Calculated properties

## tetragonal Ta₅Si₃
DFT-PBEsol results
electronic density of states near the Fermi level (within about 0.4 eV): 0.364 states/eV per atom

## L10 NiCu, -1% uniaxial strain along [110]
DFT-PBEsol results
mean atomic volume: 11 Å^3/atom

## yavapaiite-type BaMoP₂O₈, +1.6% biaxial strain in the (001) plane
DFT-PBE results
remark: doubtful: differences from other cells or methods may come from unequal k-meshes, smearings or other settings
maximum local spin moment: 1.563 μ_B
lab value: unstrained BaMoP2O8 (monoclinic yavapaiite-type, C2/m): ordered moment 1.42 μB (for Mo, 1.5 K, neutron powder diffraction)

## HfNbCrN₃ [P3m1]
DFT (r2SCAN) results
electronic density of states near the Fermi level (within about 0.2 eV): 0.289 states/eV per atom
spin polarization around the Fermi energy: -8.76 %
maximum local spin moment: 2.522 μ_B

## Mo₂S₃Te [P3m1]
rev-vdW-DF2 results
mean atomic volume: 19 Å^3/atom

## InS [C2/m]
r2SCAN+rVV10 results
computed smallest valence-to-conduction band gap at the same k-point: 1.938 eV
lab value: InS (orthorhombic, Pnnm): smallest direct gap 2.58 eV (single crystal, 10 K, optical absorption)

## rocksalt NaH
DFT-PBE results
remark: without LO-TO splitting
highest optical phonon frequency at Γ: 491 cm⁻¹
lab value: highest zone-centre phonon 500.3 cm⁻¹ (powder, zone-centre TO phonon)

## TiNbSi₄ [Pmma]
DFT-PBEsol results
electronic density of states near the Fermi level (within about 0.4 eV): 0.358 states/eV per atom

## BaCa₂As₂ [P-3m1]
GW (G₀W₀@PBE) results
computed smallest valence-to-conduction band gap at the same k-point: 2.314 eV

## Hf2ZrO6 [I4/mmm], at 4 GPa
DFT (r2SCAN) results
lattice parameter a: 3.556 angstrom
length of lattice vector c: 15.09 angstrom
density ρ: 9.474 g/cm^3
mean nearest-neighbour (NN) spacing: 2.174 angstrom

## InGaNAs [R3m]
SevenNet-0 (machine-learned potential) results
mean atomic volume: 20 Å^3/atom

## KBe₂BO₃H₂ [R32], on the lattice of KBe2BO3F2
DFT-PBE results
mean nearest-neighbour (NN) spacing: 1.583 angstrom
mean first-shell distance at the H site: 1.472 angstrom

## Cd2STe [P-4m2]
DFT-PBEsol results
mean atomic volume: 29 Å^3/atom

## Ga₂NAs [R3m]
CHGNet 0.3.0 (machine-learned potential) results
mean atomic volume: 17 Å^3/atom

## NiSi [P6₃/mmc], started as NiAs type
DFT-PBE results
density ρ: 5.606 g/cm^3
mean nearest-neighbour (NN) spacing: 2.358 angstrom
lattice parameter a: 3.510 angstrom
length of lattice vector c: 4.818 angstrom
minimum Ni–neighbor distance d_min: 2.358 angstrom
lab value: NiSi (orthorhombic, Pnma): density 5.97 g/cm³ (calculated from X-ray lattice constants)

## InSbTe₃, free-standing 2D crystal
DFT-PBEsol results
mean nearest-neighbour (NN) spacing: 2.961 angstrom
vertical height h between the lowest and highest atoms: 7.057 angstrom
lattice parameter a: 4.244 angstrom
average In-site bond length (6 nearest neighbors): 2.993 angstrom

## TaNbC₂ [P4/mmm], -0.75% uniaxial strain along [110]
WC results
electronic density of states near the Fermi level (within about 0.2 eV): 0.336 states/eV per atom
avg. Fermi velocity vF: 8.603 10⁵ m/s
elastic strain energy: 1.058 meV atom⁻¹
σ (uniaxial, tension positive): -4.604 GPa

## ScInAlN3 [P3m1]
PET-OMat-S (machine-learned potential) results
frequency of the lowest Γ-point optical mode (negative values denote imaginary frequencies): 75.39 cm⁻¹

## Au₃In₂ [P-3m1], -0.5% uniaxial strain along [11-20]
PET-OMat-S (machine-learned potential) results
mean atomic volume: 22 Å^3/atom

## TiSiC₂ [P3m1], P3m1 order with 38% unlike pairs
DFT (r2SCAN) results
computed band gap: 1.4 eV

## KScSn₂O₆ [Amm2]
DFT-PBEsol results
mean atomic volume: 13 Å^3/atom

## LuGe2 [Cmmm], +2% biaxial strain in the (100) plane, other dimensions held
DFT (r2SCAN) results
mean nearest-neighbour (NN) spacing: 2.757 angstrom
shortest Ge–neighbor distance in the first coordination shell: 2.526 angstrom
longest Ge–neighbour distance in the first coordination sphere: 3.015 angstrom

## BaSrZr₂O₆ [P4/mmm]
MACE-MPA-0 (machine-learned potential) results
frequency of the lowest Γ-point optical mode (negative values denote imaginary frequencies): -58.39 cm⁻¹

## B11 TiCu
SevenNet-0 (machine-learned potential) results
mean atomic volume: 14 Å^3/atom
lab value: volume 14.22 Å³/atom (diffraction)